TiAg2 in P4/nmm
functional: r2SCAN
elongation of the equilibrium crystal shape: 1
flatness of the equilibrium crystal habit: 1.55
percentage area of the main crystallographic form in the equilibrium habit: 32.5 %
weighted surface energy of the Wulff shape: 1.27 J/m^2
energy of formation of a 5 nm nanocrystal: 0.153 eV atom⁻¹
sphericity of the equilibrium crystal shape: 0.92

MoYN₂ in Pnma
functional: r2SCAN
energy cost of the most favourable interchange of two atoms of different species: 3.65 eV

Ca4SnN4 in P-1
functional: HSE06
E_f: -0.7 eV atom⁻¹

BaMnPO₄F₂ in P2₁/c
functional: r2SCAN+U
E_f: -3.0 eV atom⁻¹

Pt₅HfSi in P4/mmm
functional: r2SCAN
net magnetic moment μ: 0.0 μ_B/atom

Ti4CN3 in R-3m
functional: r2SCAN
E_surf for the lowest-energy termination of the most easily formed face: 1.57 J/m^2
work function of the most stable termination of the lowest-energy surface: 3.04 eV

PrRbB₁₂ in Fm-3m
functional: r2SCAN
volume: 11 Å3/atom

HfSe₃ in P2₁/m
functional: HSE06
theoretical Eg^dir: 1.29 eV

Cd₄Ag₈Si₄SeS₁₅ in Cm
functional: r2SCANh
theoretical bandgap: 1.9 eV

La7LuNb24O72 in Cm
functional: HSE06
theoretical bandgap: 3.3 eV

Ru₂O₅ in C2/c, (11-1) surface plane
functional: r2SCAN
workfunction: 6.6 eV

VBiSrO₅ in P-1
functional: r2SCAN+U
specific capacity Q at full Li insertion: 62 mAh/g

liebenbergite (Ni₂SiO₄)
functional: r2SCAN+U
B0: 162 GPa
observed: bulk modulus 165 GPa (olivine, 300 K, Brillouin spectroscopy)

DyCrO3 in Pnma
functional: HSE06
remark: 4f levels left out
theoretical bandgap: 4.4 eV
observed: optical gap 3.28 eV (from a Tauc plot for a direct gap, at an unstated temperature, by diffuse reflectance, on a powder)

Tl16Hg7TcTe16 in P1
functional: r2SCAN
volume: 35 Å3/atom

Ti₂RaO₅ in Pnma
functional: HSEsol
theoretical bandgap: 4.5 eV

tetragonal Mn₂B in I4/mcm, (111) surface plane
functional: r2SCAN
workfunction: 4.4 eV

SnHfO₄ in Cmmm
functional: r2SCAN for the defects, against the other code's G0W0 band edges
p-type doping limit above the G0W0 VBM: 1.10 eV
n-type doping limit below the G0W0 CBM: -0.35 eV

GaMg₂PN₄ in Pmn2₁
functional: a hybrid's calculation of manganese's light (HSE06 ΔSCF on r2SCAN+U's structure, scaled to measurement)
Eem(Mn²⁺): 1.801 eV

VTa₁₅Zn₃₂O₇₂ in P3
functional: HSE06
theoretical band-gap energy (incl. SOC): 3.93 eV

Co₂La₂Ge₂C in C2/m, (001) surface plane
functional: r2SCAN
workfunction: 2.5 eV

InGe₂SbTe₅ in P3m1
functional: r2SCAN+rVV10
volume: 29 Å3/atom

Sr₃Si₂As₄ in C2/c
functional: r2SCAN+rVV10
density: 4.27 g cm⁻³
energy above the lowest-energy combination of other phases: -55 meV/atom
E_coh per atom: 4.09 eV atom⁻¹

InLiTe₂ in I-42d
functional: HSE06+D3
E_f: -0.7 eV atom⁻¹

Ag13Ga5 in Pm, (11-3) surface
functional: r2SCAN
adsorption energy of intact H₂O (r²SCAN): -0.34 eV

WSi15C16 in I-43m
functional: r2SCANh
net magnetic moment μ: 0.0 μ_B/atom

W₂CuBiO₈ in P-1
functional: HSE06
theoretical bandgap: 2.5 eV
observed: smallest direct gap 1.95 eV (triclinic, powder, UV-vis absorption)

Nd₃S₂I₅ in Pnma, interstitial H atom (Hᵢ)
functional: the study of a defect (r2SCAN+rVV10, against HSE06's band edges)
E_f(defect) at EF = (EV + EC)/2 for the most favorable chemical potentials: 1.60 eV

HfZrRu2 in Fm-3m
functional: r2SCAN, quasi-harmonic to first order
average linear CTE at room temperature (r2SCAN): 6.2 ppm/°C
mean linear CTE (300–1000 K, r2SCAN): 6.5 ppm/°C
mode-averaged Grüneisen parameter at room temperature calculated with the r²SCAN functional: 1.60
isochoric temperature derivative of pressure at room temperature from r2SCAN: 3.68 MPa/K

high-temperature GeS₂, B substituting for Ge (BGe)
functional: r2SCAN+rVV10, against HSE06's band edges
EA − EV: 1.29 eV
ionisation energy of the defect's deepest level with respect to the closer band edge: 1.29 eV
defect emission peak energy: 1.41 eV
defect capture barrier Eb (classical): 0.65 eV

SnHf₂Sb₃ in Pmn2₁
functional: r2SCAN+rVV10
E_f: -0.5 eV atom⁻¹

InSbTe in Pnma
functional: HSE06
theoretical bandgap: 1.0 eV